At the HISS level, IrO2 (P42/mnm) shows a volume of 10.3 Å³ per atom. Experiment gives IrO2 (P42/mnm) a volume of 10.68 Å³/atom (diffraction). At the GGA-PBEsol level, ordered CsNa<sub>1.5</sub>Li<sub>0.5</sub>As (Pm) shows a volume of 31.4 Å³ per atom. According to PBEsol+D4, MgZn4Se5 (R3m) has a volume of 22.6 Å³ per atom. According to PET-OMat-S (machine-learned potential), ordered In<sub>0.5</sub>Al<sub>0.5</sub>P<sub>0.5</sub>As<sub>0.5</sub> (R3m) has a volume of 24.9 Å³ per atom.